r2SCAN gives the (101) surface of RuRe2O6 [Pbcn] an E_vac − E_F of 5.61 eV.
r2SCAN predicts that MgAl2Se4 [I-4] has a G of 21 GPa and a modulus of elasticity of 54 GPa.
HSE06 predicts that InIr2O6 [P21/m] has a calculated smallest valence-to-conduction band separation at the same k-point of 0.63 eV.
r2SCAN gives MnFeSi2 [P21] (no spin) a cell volume per atom of 10.9 Å^3/atom.
r2SCAN predicts that the (11-26) surface of MgNi3S4 [R-3m] (remark: may be polar) has an E_surf of 0.99 J m-2.
r2SCAN predicts that the (112) surface of Fe6AlSi [P4/mmm] has an E_vac − E_F of 4.72 eV.
r2SCAN gives Ti3CoB [Pm-3m] a bulk modulus of 130 GPa.
r2SCAN+rVV10 gives LaTiAs2 [P2/m] (remark: the magnetic order is undecided) a site magnetic moment (max.) of 0.35 μ_B, a magnetisation μ_0M of 0.03 T, an absolute DOS spin polarization at E_F of 40 % and a min(E_non-FM) − E_FM of 0.0 meV per magnetic atom.
r2SCAN+U predicts that CuMgNi2O4 [I4/mcm] has a crystal density of 6.04 g/cm³.
r2SCAN+rVV10 gives LaNiCu2 [Pmma] a bulk modulus of 85 GPa.
PBEsol+DMFT at 600 K with a fixed double counting, paramagnetic predicts that Ni2Pd3 [I4/mmm] has a DMFT gap in the paramagnetic phase of 0.0 eV, a DMFT quasiparticle mass enhancement m*/m_b of 2.05, a linear specific-heat coefficient γ (DMFT, per f.u.) of 66.0 mJ/(mol K²), a largest DMFT instantaneous on-site magnetic moment (z component) of 1.08 μ_B and a largest long-lived local moment along one axis in paramagnetic DMFT of 0.61 μ_B.
r2SCAN predicts that Na4SrLa3Ta2V6O24 [C2] (remark: the magnetic order is undecided) has a site magnetic moment (max.) of 0.97 μ_B, a magnetisation μ_0M of 0.18 T, an absolute DOS spin polarization at E_F of 100 % and a min(E_non-FM) − E_FM of 0.0 meV per magnetic atom.
When BaIn2O4 (P21/c) is measured, the volume is 14.68 Å³/atom (diffraction). r2SCANh gives BaIn2O4 [P63/mmc] a cell volume per atom of 16.8 Å^3/atom.
r2SCAN gives LaCu3O6 [P21/c] a cell volume per atom of 12.0 Å^3/atom.
r2SCAN gives W4Ge3 [C2/m] a ΔE_f of 0.12 eV per atom.
r2SCAN gives HfFe2Pt5 [I4/mmm] a net magnetic moment μ of 0.96 μB/atom.
r2SCAN+rVV10 predicts that Sn2GeAs4 [P63/mmc] has a cell volume per atom of 22.6 Å^3/atom.
PBEsol predicts that Dy2ScGe2 [P4/mbm] (compare: mixture) (remark: 4f levels left out) has a V_PBEsol of 22.00 Å^3/atom and an energy of formation ΔE_f (GGA-PBEsol) of -0.888 eV per atom.
HSE06 predicts that Sc2Zr3O4N2I4 [P-3m1] has a calculated VBM–CBM gap of 2.06 eV.
r2SCAN+U predicts that Cu15Fe3Sc16AlTiO38N [Cm] (remark: the magnetic order is undecided) has a site magnetic moment (max.) of 4.04 μ_B and a min(E_non-FM) − E_FM of -202 meV per magnetic atom.
Measurements on Ta2O5 (Pmmm) find a volume of 12.73 Å³/atom (diffraction). r2SCAN gives ditantalum pentoxide (Ta2O5) [I41/amd] (without spin polarization) a cell volume per atom of 13.8 Å^3/atom.
r2SCAN+rVV10 predicts that Cd2Sn7 [P-43m] has a G of 14 GPa and a modulus of elasticity of 37 GPa.
the learned potential PET-MAD, at its own relaxed structure and not DFT's predicts that Cu2ZrO5 [Cc] has a V_0 (MLIP-relaxed structure) of 11.32 Å^3/atom, an E_f (MLIP energies, MLIP-relaxed geometries) of -1.612 eV per atom and a ΔE_MLIP vs. competing phases (all phases MLIP-relaxed) of 198 meV/atom.
r2SCAN predicts that the (100) surface of yttrium vanadate (YVO4) [P4/nbm] has a valence band maximum below the vacuum level of 7.56 eV.
r2SCAN predicts that W3Co2Al [P4/mmm] (remark: the magnetic order is undecided) has a site magnetic moment (max.) of 2.07 μ_B, a magnetisation μ_0M of 0.26 T, an absolute DOS spin polarization at E_F of 19 % and a min(E_non-FM) − E_FM of -31 meV per magnetic atom.
When SiN2 (Pa-3) is measured, the bulk modulus is 354 GPa. r2SCAN, Reuss's bound at 300 K predicts that pyrite-type SiN2 has a Reuss bulk modulus K_R at 300 K (r2SCAN) of 339.1 GPa.
r2SCAN gives SrLaGe3 [I-42d] a bulk modulus of 54 GPa.
r2SCAN+rVV10 gives SnWO5 [P21] a net magnetic moment μ of 0.00 μB/atom.
HSE06 predicts that BaSO4 [I-4] has a calculated smallest valence-to-conduction band separation at the same k-point of 7.65 eV and a calculated E_g^SOC of 7.37 eV.
diffusion Monte Carlo on cohesion (with LDA's fixed nodes) predicts that β-trimagnesium diarsenide [P-3m1] has a DMC atomization energy per atom of 2.81 eV per atom.
r2SCAN gives CoGaB [C2/c] a crystal density of 7.27 g/cm³, an energy relative to competing phases of 175 meV/atom, a cohesion energy of 4.62 eV per atom and a Fermi-level density of states of 0.42 per eV per atom.
r2SCAN+rVV10 gives GeMo2O7 [C2] a cell volume per atom of 11.8 Å^3/atom.